Q: What does DFT-LDA give for Ti replacing Cr (Ti_Cr) in trichromium silicide in Pm-3n (1 out of 24)?
A: The density of states within about 0.4 eV of the Fermi energy is 0.653 states/eV per atom.

Q: What does PET-OMAD-S (machine-learned potential) give for B replacing Ge (B_Ge) (site 2 of 2) in Ge2BiSb3Te8 in P1 (1 out of 4) (remark: doubtful)?
A: The substitution energy is 2.14 eV.

Q: What does MACE-MPA-0 (machine-learned potential) give for NiPdSi2 in P21/m?
A: The K_0 is 158 GPa.

Task: estimate the DFT (PBE) result for a (10-10)-oriented slab of lithium chloride (thickness: approx. 14 Å).
Answer: calculated lowest direct band-gap energy E_dir 5.813 eV

Task: estimate the MACE-MPA-0 (machine-learned potential) result for TaHfC2 in P4/mmm.
Answer: K_0 329 GPa

Task: estimate the DFT-LDA result for the (100) face of NiCoSi4 in P4/nmm (7.5 Å slab).
Answer: density of states within about 0.2 eV of the Fermi energy 0.405 states/eV per atom

Task: estimate the DFT (PBE) result for Nb2TaZrHfN5 in Imm2.
Answer: average volume per atom 11.2 A^3/atom

Task: estimate the DFT (PBE) result for Ta3ZrC4 in P21/m.
Answer: density of states within about 0.4 eV of the Fermi energy 0.297 states/eV per atom

Task: estimate the MACE-MPA-0 (machine-learned potential) result for PdAgCo2 in P2/m.
Answer: excess enthalpy over a mechanical mixture of R-3m CoAg and R-3m CoPd 19.18 meV per atom

Task: estimate the DFT (PBE) result for ordered Zr0.4Ti0.6N in C2/m.
Answer: density of states within about 0.2 eV of the Fermi energy 0.420 states/eV per atom

In experiments on InAs0.5Sb0.5 (alloy, zinc blende, F-43m), the band gap is 0.11 eV (film, 5 K, magneto-infrared transmission).
Task: estimate the r2SCAN meta-GGA result for the (11-20) face of ordered InAs0.5Sb0.5 in P3m1 (8.9 Å slab).
Answer: calculated VBM–CBM gap 1.29 eV

Q: What does DFT-LDA give for Sb replacing S (Sb_S) (next to 3 Hf) in Hf2NbS2Te4 in P3m1 (1 out of 8)?
A: The density of states within about 0.4 eV of the Fermi energy is 0.469 states/eV per atom.

Q: What does DFT (PBE) give for ordered Ge0.5Si2.5N4 in Pm?
A: The calculated max. energy gap near E_F is 4.039 eV and the calculated HOMO-LUMO gap is 4.039 eV.

Q: What does HSE06@PBE give for Ge3ZnO4 in Pmm2?
A: The calculated VBM–CBM gap is 1.71 eV.

Task: estimate the DFT-LDA result for the (10-10) face of ordered HgS0.5Se0.5 in P63mc (11.3 Å slab).
Answer: electron affinity (EA) 5.28 eV

Task: estimate the PBE+D3(BJ) result for Sc replacing Ti (Sc_Ti) in PtTiSe4 in P-3m1 (1 out of 4).
Answer: unit cell dimension a 3.676 angstrom, cell parameter along the c axis 10.72 angstrom, average nearest-neighbor distance at the 6-coordinate dopant site 2.661 angstrom and per-atom volume change ΔV/V_0 1.101 %

Experiment gives CrSb (P63/mmc) an ordered moment of 2.7 μB (hexagonal, for Cr, neutron diffraction).
Task: estimate the DFT (PBEsol) result for NiAs-type chromium antimonide.
Answer: density of states within about 0.2 eV of the Fermi energy 0.535 states/eV per atom, mean magnitude of the group velocity on the Fermi surface 4.778 10⁵ m/s, electron spin polarization in an energy window around E_F 36.17 % and maximum atom-resolved spin moment 2.901 Bohr magnetons

Q: What does PBE+D3(BJ) give for a sheet of InGaSSe in R3m (1 layer)?
A: The cleaving energy is 0.30 J/m².

Task: estimate the DFT-LDA result for Mo2MnMgN4 in P-3m1.
Answer: ΔE_f -0.94 eV atom⁻¹

Task: estimate the DFT-LDA result for a neutral Si vacancy (V_Si) (site 2 of 5) in SnCSi14 in P-42m (pure-element reservoirs, 32-atom supercell) (remark: doubtful: it includes the strain energy of another functional's geometry).
Answer: formation enthalpy 2.83 eV

Q: What does SCAN give for the (110) face of B1 sodium bromide (8.5 Å slab)?
A: The ionization potential is 6.39 eV.

Q: What does DFT (PBE) give for the (110) face of tin disulfide in I-42d (15.2 Å slab)?
A: The γ_surf is 0.49 J/m².

Q: What does DFT (PBEsol) give for the (11-20) face of MoGeC2 in P3m1 (8.0 Å slab)?
A: The density of states within about 0.2 eV of the Fermi energy is 0.330 states/eV per atom.

Q: What does PET-MAD-S 1.6 (machine-learned potential) give for a neutral Se vacancy in TaNbS2Se2 in P-6m2 (24-atom cell, from the pure elements) (remark: doubtful: it includes the strain energy of another functional's geometry)?
A: The formation enthalpy is 2.90 eV.

As measured, In3La (Pm-3m) has a formation enthalpy of -49.94 kcal/mol (AuCu3 type, 298 K, DTA).
Q: What does PET-OMAD-S (machine-learned potential) give for In3La in Pm-3m?
A: The ΔE_f is -0.47 eV atom⁻¹.

Q: What does PET-OMAD-S (machine-learned potential) give for yttrium cobaltite in R-3c?
A: The average volume per atom is 9.9 A^3/atom.

Q: What does r2SCAN meta-GGA give for the (001) face of NiPd2RuGe2 in P-4m2 (19.2 Å slab)?
A: The workfunction is 4.72 eV.

Q: What does SevenNet-l3i5 (machine-learned potential) give for SnHfO4 in Pmma?
A: The ΔE_f is -2.28 eV atom⁻¹.

Task: estimate the r2SCAN meta-GGA result for Cd replacing Ga (Cd_Ga) in ordered Sc0.5In0.25Ga0.25N in I4/mmm (1 out of 4).
Answer: calculated max. energy gap near E_F 0.657 eV and calculated HOMO-LUMO gap 0.000 eV

Q: What does PET-OMat-S (machine-learned potential) give for the (010) face of AlSc2N3 in C2/c (4.6 Å slab)?
A: The γ_surf is 2.69 J/m².

Q: What does r2SCAN meta-GGA give for the (010) face of NiPtGe2 in P21/c (8.9 Å slab)?
A: The density of states within about 0.2 eV of the Fermi energy is 0.379 states/eV per atom.

Q: What does DFT-LDA give for ZnCaF4 in I41/a (remark: doubtful: it includes the strain energy of another functional's geometry)?
A: The ΔE_f is -3.35 eV atom⁻¹.